| Formula | Space group | Functional | Result | measured |
|---|---|---|---|---|
| monoclinic Ga₄Ru₂Sc₃ | C2/m | r2SCAN meta-GGA | Sc 3d projected DOS at the Fermi level (states/eV per Sc atom) 0.36; Ru 4d projected DOS at the Fermi level (states/eV per Ru atom) 0.41; Ga 4s projected DOS at the Fermi level (states/eV per Ga atom) 0.018; Ga 4p projected DOS at the Fermi level (states/eV per Ga atom) 0.19 | - |
| Li2HP3O9 | P1 | r2SCAN meta-GGA | formation energy -2.26 eV atom⁻¹ | - |
| cubic Al₁₂Fe | Im3̄ | r2SCAN meta-GGA | Fe–Al nearest-neighbor distance 2.66 Å | - |
| monoclinic GaLa₄Te₃ | P2/c | r2SCAN+rVV10 | La 5d electron count per atom (filled states) 2.1; band center ε_5d − E_F of occupied La states -2.47 eV; La 4f electron count per atom (filled states) 0.1; band center ε_4f − E_F of occupied La states -2.02 eV; Ga 4s electron count per atom (filled states) 1.2; band center ε_4s − E_F of occupied Ga states -5.50 eV | - |
| tetragonal GaRhLa | P4/nmm | r2SCAN meta-GGA | ħω_p 3.57 eV; root mean square (RMS) electron velocity on the Fermi surface 3.68 ×10⁵ m/s; ρλ 15.3 ×10⁻¹⁶ Ω m²; plasma frequency along the direction where it is lowest 3.37 eV; largest principal plasma frequency 3.94 eV; figure of merit ρλ along the optimal transport axis 12.5 ×10⁻¹⁶ Ω m² | - |
| tetragonal InAg₄Sr₂Ge₃ | P4̄m2 | r2SCAN meta-GGA | Sr 4d projected DOS at the Fermi level (states/eV per Sr atom) 0.39; Ag 4d projected DOS at the Fermi level (states/eV per Ag atom) 0.093; In 5s projected DOS at the Fermi level (states/eV per In atom) 0.084; In 5p projected DOS at the Fermi level (states/eV per In atom) 0.44; Ge 4s projected DOS at the Fermi level (states/eV per Ge atom) 0.035; Ge 4p projected DOS at the Fermi level (states/eV per Ge atom) 0.65 | - |
| hexagonal Au₃Pd₂Mn₃ | P6̄2m | r2SCAN meta-GGA | Mn 3d electron count per atom (filled states) 5.4; band center ε_3d − E_F of occupied Mn states -3.50 eV; Pd 4d electron count per atom (filled states) 9.4; band center ε_4d − E_F of occupied Pd states -3.39 eV; Au 5d electron count per atom (filled states) 9.7; band center ε_5d − E_F of occupied Au states -4.73 eV | - |
| rhombohedral NiTeSe₂ | R3̄m | r2SCAN meta-GGA | interband ε_2 at 0.5 eV 60; interband ε_2 at 0.75 eV 50; interband ε_2 at 1 eV 59; interband ε_2 at 1.25 eV 40; interband ε_2 at 1.5 eV 20; interband ε_2 at 2 eV 15 | - |
| rhombohedral LiTaF₆ (lithium hexafluorotantalate) | R3̄ | r2SCAN meta-GGA | EFG V_zz (Li) -0.006 ×10²¹ V/m²; η_Q(Li) 0.00; magnitude of the Li quadrupole coupling constant 0.0059 MHz; highest NQR transition frequency for Li 0.0029 MHz; EFG V_zz (Ta) -0.70 ×10²¹ V/m²; η_Q(Ta) 0.00 | - |
| orthorhombic CoCu₂O₃ | Pmmn | r2SCAN+U shifted to the HSE06 gap | direct optical absorption onset E_onset at 1 μm⁻¹ 3.33 eV; computed absorption threshold measured from the band-gap energy 0.16 eV; direct optical absorption onset E_onset at 10 μm⁻¹ 3.41 eV; direct optical absorption coefficient α at λ = 589 nm 0.00 per μm; maximum theoretical PV efficiency for a 0.5-micrometer-thick absorber (direct absorption only) 2.0 % | - |
| orthorhombic Au₂Co₂Zr₇ | Imm2 | r2SCAN meta-GGA | Zr 4d projected DOS at the Fermi level (states/eV per Zr atom) 0.87; Co 3d projected DOS at the Fermi level (states/eV per Co atom) 0.47; Au 5d projected DOS at the Fermi level (states/eV per Au atom) 0.093 | - |
| PtHBr | Ama2 | r2SCAN shifted to the HSE06 gap with spin–orbit coupling | RI (long-wavelength limit) 2.72; electronic contribution to the dielectric constant 7.37; refractive index at a wavelength of 589 nm 3.07; birefringence in the long-wavelength limit 0.849; birefringence at 589 nm 1.204; direct optical absorption onset E_onset at 1 μm⁻¹ 2.53 eV | - |
| monoclinic Li₄O₃H₃I | P2₁/m | r2SCAN meta-GGA | average Bader charge of Li 0.89 e; average Bader charge of O -1.46 e; average Bader charge of H 0.55 e; average Bader charge of I -0.83 e | - |
| orthorhombic CaIn₂S₄ (calcium indium sulfide) | Cccm | r2SCAN meta-GGA | B/G ratio 2.01; longitudinal sound velocity 4.17 km/s; transverse sound velocity 2.28 km/s; average sound velocity 2.54 km/s; Debye temp. 260 K; lower limit of lattice thermal conductivity 0.58 W/m·K | - |
| orthorhombic ZnGeAsP | I2₁2₁2₁ | r2SCAN meta-GGA | rigidity modulus 49.3 GPa; tensile modulus 122 GPa; ν 0.24; D_calc 4.79 g/cm3; bulk modulus under hydrostatic loading 76.9 GPa; universal anisotropy index (5G_V/G_R + K_V/K_R − 6) 0.48 | - |
| monoclinic TiTeSe | P2₁/m | r2SCAN+rVV10 | Ti 3d projected DOS at the Fermi level (states/eV per Ti atom) 0.59; Te 5s projected DOS at the Fermi level (states/eV per Te atom) 0.005; Te 5p projected DOS at the Fermi level (states/eV per Te atom) 0.12; Se 4p projected DOS at the Fermi level (states/eV per Se atom) 0.078 | - |
| MgAg2Cd | Fm-3m | r2SCAN meta-GGA | Ag 4d electron count per atom (filled states) 9.9; band center ε_4d − E_F of occupied Ag states -5.26 eV; Cd 4d electron count per atom (filled states) 10; band center ε_4d − E_F of occupied Cd states -9.33 eV | - |
| triclinic NaClO₂·3H₂O | P1̄ | r2SCAN+rVV10 shifted to the HSE06 gap | RI (long-wavelength limit) 1.52; electronic contribution to the dielectric constant 2.30; refractive index at a wavelength of 589 nm 1.53; birefringence in the long-wavelength limit 0.159; birefringence at 589 nm 0.169; Abbe no. 58 | - |
| trigonal PaBe₂Cs₃O₆ | P3̄m1 | HSE06 hybrid DFT | computed E_g^dir 4.35 eV; computed fundamental gap including spin–orbit effects 4.35 eV; computed smallest direct gap including spin–orbit coupling (SOC) 4.35 eV | - |
| monoclinic UTm₂Ca₃N₆ | C2/m | r2SCAN meta-GGA | average Bader charge of Ca 1.45 e; average Bader charge of Tm 1.95 e; average Bader charge of U 2.45 e; average Bader charge of N -1.78 e | - |
| triclinic PdCsHCl₆ | P1̄ | HSE06 hybrid DFT | computed energy band gap 2.25 eV | - |
| triclinic CoCuNaF₅ | P1̄ | r2SCAN+U | effective density of states in the valence band at 300 K 1.4e+20 per cm³; spacing between the uppermost valence band and the next one of like spin 0.16 eV; absolute VBM↑–VBM↓ separation 0.15 eV | - |
| rhombohedral La₂CaSr | R3m | r2SCAN meta-GGA | real dielectric function ε_1(633 nm) -7.1; imaginary dielectric function ε_2(633 nm) 15 | - |
| rhombohedral GaZn₁₆Mg₂ | R3m | r2SCAN meta-GGA | bulk resistivity times mean free path along the axis where the product is largest 14.4 ×10⁻¹⁶ Ω m² | - |
| orthorhombic NiTa₂O₆ (nickel tantalate) | Pbcn | r2SCAN+U | mean atoms-in-molecules (AIM) basin volume for Ni 8.8 Å3; mean atoms-in-molecules (AIM) basin volume for Ta 9.3 Å3; mean atoms-in-molecules (AIM) basin volume for O 12.3 Å3 | - |
| cubic WV₃ | Fm3̄m | r2SCAN meta-GGA | density of states at the Fermi level with spin-orbit coupling 1.19 per eV per atom; atomisation energy per atom including spin-orbit effects 5.41 eV atom⁻¹ | - |
| Ni3ZnGa3 | Ia-3d | r2SCAN meta-GGA | atomic volume 13.0 Å³/atom | volume 13.33 Å³/atom (diffraction) |
| trigonal UTlLiBr₆ | P3̄1c | r2SCAN+U | local magnetic moment on U 1.97 μ_B | - |
| triclinic Nb₃Ba₇O₁₅ | P1 | HSE06 hybrid DFT | size of the largest magnetic moment inside any oxygen atomic sphere 0.49 μ_B | - |
| tetragonal GaAu₄Ba₂Si₃ | P4̄m2 | r2SCAN meta-GGA | computed fundamental gap including spin–orbit effects 0.00 eV | - |
| MnBr2F8 | P-1 | r2SCAN+rVV10 | electron effective mass along a direction 23° from [111] 5.7 m_e; electron effective mass along a direction 12° from [011̄] 16 m_e; electron effective mass along a direction 9° from [11̄1̄] 36 m_e | - |
| mu-Fe₆Ta₇ | - | r2SCAN meta-GGA | density of states at the Fermi level with spin-orbit coupling 0.75 per eV per atom; atomisation energy per atom including spin-orbit effects 6.27 eV atom⁻¹ | - |